Within PBEsol, Heusler Ni2ZrIn (Fm-3m) is found to have a ΔE_f of -0.5 eV per atom. AsISr2 (R-3m) was studied in the RPA on formation and cohesion (on r2SCAN's orbitals), where its formation energy in the random phase approximation equals -1.67 eV per atom and its E_coh (RPA) equals 3.43 eV per atom. Cs3O6PrSb2 (P-3m1) was studied in HSE06 (remark: 4f levels left out), where its theoretical band-gap energy equals 3.9 eV. In2BiAs (I-42d) was studied in r2SCAN+rVV10, where its energy of the α-NaFeO2-type polymorph relative to this structure equals 98 meV atom⁻¹. Within diffusion Monte Carlo on cohesion (with LDA's fixed nodes, against r2SCAN), Ca10F2O24S3Si3 (P-6) is found to have a change in cohesive energy on going from DFT to diffusion QMC of -0.10 eV per atom. A (51-1)-oriented surface of V7W2Mo2 intermetallic (C2/m) was studied in r2SCAN, where its WF equals 4.8 eV. Within r2SCAN+DMFT at 600 K with a fixed double counting, paramagnetic, FeZn intermetallic (P4/mmm) is found to have a gap in the paramagnetic DMFT spectral function of 0.0 eV, a largest DMFT instantaneous local moment m_inst along the spin quantisation axis of 2.28 μ_B and a largest PM-state long-lived site magnetic moment along one axis calculated with DMFT of 1.81 μ_B. Within r2SCAN, the (11-22) surface of Zn4MnS5 (P3m1) (remark: perhaps lowered by a distortion) is found to have a surface energy σ of 0.7 J/m2. C6N6O3 (P6_3/m) was studied in r2SCAN+D4, where its theoretical band-gap energy equals 4.3 eV. MoZn7 intermetallic (Fm-3m) was studied in r2SCAN, where its net magnetization equals 0.0 μB per atom. MnNi7 (P4/mmm) was studied in r2SCAN, where its G-modulus equals 102 GPa and its E-modulus equals 261 GPa. Within DFT (HSE06), the magnesium vanadium oxide MgV2O5 (Cmcm) is found to have an energy gap E_g of the HSE06 starting point for one-shot GW of 3.86 eV. ordered CdSnAs1.5P0.5 (C2) was studied in HSE06, where its ΔE_f equals -0.2 eV per atom. O'3-sodium nickel oxide (C2/m) was studied in r2SCAN (remark: the magnetic order is undecided), where its maximum local moment m_max equals 0.83 μ_B, its magnetisation μ_0M equals 0.30 T and its E(lowest non-FM order) − E(FM) equals 0.0 meV per magnetic atom. When NaNiO2 (C2/m) is measured, the ordered moment is 1 μB (monoclinic Jahn-Teller distorted layered structure, powder, for Ni, neutron diffraction). Within r2SCAN+rVV10, Li2C6H4O8S2·4H2O (P-1) is found to have a bulk modulus K of 30 GPa. a (110)-oriented copper aluminum ditelluride surface (I-42d) was studied in r2SCAN, where its ionization potential (IP) equals 5.2 eV.